First-principles data

Calculations on RuCu2Zn8 (C2/m) with r2SCAN yield a cell volume per atom of 13.2 Å^3/atom.
Calculations on ThTl (Pbcm) with r2SCAN yield a cell volume per atom of 29.9 Å^3/atom. In experiments on it, the volume is 29.21 Å³/atom (diffraction).